compound & space group & system & theory & remark & result & observed \\
\hline
CaPdPO6 & P312 & -2.4% biaxial strain in the (0001) plane & DFT-HSE06 & - & theoretical VBM–CBM gap 0.00 eV & - \\
cubic Cu₃Mo & Pm3̄n, No. 223 & - & MACE-MPA-0 (machine-learned potential) & - & relative energy vs. the Pmmn polymorph 151.6 meV/atom & - \\
tetragonal Pb₄Fe & P4/mcc, No. 124 & - & DFT-PBEsol & - & volume 26.1 Å3/atom & - \\
tetragonal Bi₂Mg₄N & I4/mmm, No. 139 & - & DFT-PBEsol & - & formation energy from the elements -0.45 eV/atom & - \\
tetragonal ordered Ta₀.₈Nb₀.₂Mo & P4/mmm, No. 123 & - & DFT-PBEsol & - & volume 16.3 Å3/atom & - \\
trigonal Pb₂BaTe₃ & P3̄m1, No. 164 & ε_biax = +1% in the (0001) plane & DFT-r2SCAN & - & hole effective mass (harmonic mean over directions) 0.352 m0; median photon energy hν for optical transitions 3.185 eV; ΔE vs. the undeformed cell 1.109 meV/atom; mean in-plane stress σ∥ (positive = tensile) 0.480 GPa & - \\
hexagonal CoFe₃Ta₂ & P6₃/mmc, No. 194 & - & MACE-MPA-0 (machine-learned potential) & - & lowest zone-centre optic mode frequency (negative when imaginary) 59.40 cm⁻¹ & - \\
rhombohedral AlCo₂Fe₂ & R3̄m, No. 166 & - & DFT-HSE06 & doubtful: it includes the strain energy of another functional's geometry & formation energy from the elements -0.32 eV/atom & - \\
K4TlInCl6 & C2/m & +1.5% biaxial strain in the (010) plane & HSE06+BSE & - & EB of the lowest-lying direct exciton 1.059 eV; first bright exciton energy EX 3.306 eV; refractive index n at 589 nm with electron-hole interaction 2.031 & - \\
monoclinic TiHf₂SiO₈ & P2/m, No. 10 & at a pressure of 3 GPa & optB88-vdW & - & theoretical minimum direct energy gap 2.196 eV & - \\
monoclinic WSSe & Cm, No. 8 & - & PET-MAD-S 1.6+D3(BJ) (machine-learned potential) & - & volume 19.3 Å3/atom & - \\
hexagonal La₂O₃ & - & - & GW (G₀W₀@HSE06) & - & theoretical VBM–CBM gap 5.74 eV & band gap 5.5 eV (optical edge) \\
SrScNi2Ga2 & P-3m1 & - & DFT-r2SCAN & - & incompressibility 72 GPa & - \\
monoclinic Ni₃CoFe₂ & P2/m, No. 10 & - & DFT-r2SCAN & - & density of electronic states g(E) within roughly 0.2 eV on either side of the Fermi level 0.555 states/eV per atom; spin polarisation in the vicinity of the Fermi level -51.80 %; largest on-site spin moment 3.020 μ_B & - \\
trigonal InAl₅P₂As₄ & P3m1, No. 156 & ε = +2% along [11̄00], all other strain components zero & DFT-r2SCAN & - & electron band mass 0.34 m0 & - \\
monoclinic ZrHfSi₂O₈ & Cm, No. 8 & in the HfZrTi₂O₈ lattice & DFT-r2SCAN & - & theoretical VBM–CBM gap 4.46 eV & - \\
triclinic Mo₂CuZnO₈ & P1̄, No. 2 & - & DFT-HSE06 & - & net magnetic moment μ 0.08 μB per atom & - \\
tetragonal Ga₂CdO₄ & P4̄2m, No. 111 & - & MACE-MPA-0 (machine-learned potential) & - & incompressibility 82 GPa & - \\
CCl3F3Si & C2/m & +0.8% uniaxial strain along [100] & rVV10 & - & volume 20.2 Å3/atom & unstrained CCl3F3Si (C2/m): volume 21.24 Å³/atom (diffraction) \\
tetragonal Al₅Mn₂Sc & I4/mmm, No. 139 & ε_biax = +1.6% in the (001) plane & PET-OMat-S (machine-learned potential) & - & volume 15.6 Å3/atom & - \\
triclinic C₇H₈O₂Te & P1̄, No. 2 & at a pressure of 4 GPa & MACE-MPA-0+D3(BJ) (machine-learned potential) & - & lowest zone-centre optic mode frequency (negative when imaginary) 40.21 cm⁻¹ & - \\
tetragonal NbBiO₄ & I4₁/amd, No. 141 & - & LAK & - & volume 16.2 Å3/atom & NbBiO4 (P-1): volume 13.55 Å³/atom (diffraction) \\
FeNi2B & Pnma & - & TM & - & density of electronic states g(E) within roughly 0.4 eV on either side of the Fermi level 0.706 states/eV per atom; spin polarisation in the vicinity of the Fermi level -46.23 %; largest on-site spin moment 2.425 μ_B & - \\
trigonal InAu₂Pd & P3m1, No. 156 & -1.5% axial strain in the [112̄0] direction & WC & - & density of electronic states g(E) within roughly 0.2 eV on either side of the Fermi level 0.356 states/eV per atom; average Fermi velocity 7.506 10⁵ m/s; ΔE vs. the undeformed cell -0.086 meV/atom; σ (uniaxial, tension positive) -0.013 GPa & - \\
monoclinic WMnSr₂O₆ & P2₁/c, No. 14 & - & TM & not the ground state; doubtful: it includes the strain energy of another functional's geometry & formation energy from the elements -2.56 eV/atom & - \\
orthorhombic Mn₂Hg₂STe₃ & Pmmm, No. 47 & - & PBEsol+SOC & - & density of electronic states g(E) within roughly 0.2 eV on either side of the Fermi level 0.381 states/eV per atom; largest on-site spin moment 4.327 μ_B; largest magnitude of the atomic orbital moment μL 0.018 μ_B & - \\
monoclinic SnHgCs₂S₄ & C2, No. 5 & - & MACE-MPA-0 (machine-learned potential) & - & volume 33.8 Å3/atom & - \\
tetragonal ordered Mg₀.₅Zn₀.₅Pd & P4/mmm, No. 123 & P4/mmm atomic arrangement with 33% mixed pairs & MS0 & doubtful: it includes the strain energy of another functional's geometry & configurational energy (Fm3̄m ordering taken as zero) 8.083 meV/atom & - \\
β-HgS & - & - & DFT-r2SCAN & - & relative energy vs. the P3m1 polymorph -1.45 meV/atom & - \\
triclinic C₁₈H₁₂N₄ & P1̄, No. 2 & at a pressure of 1 GPa & HSE06+D3(BJ) & - & electron band mass 1.03 m0 & - \\
Mo2VSe2Te4 & P3m1 & - & DFT-HSE06 & - & largest on-site spin moment 1.386 μ_B & - \\
Li2NaTaSe2S2 & Fmm2 & - & DFT-r2SCAN & - & electron band mass 1.03 m0 & - \\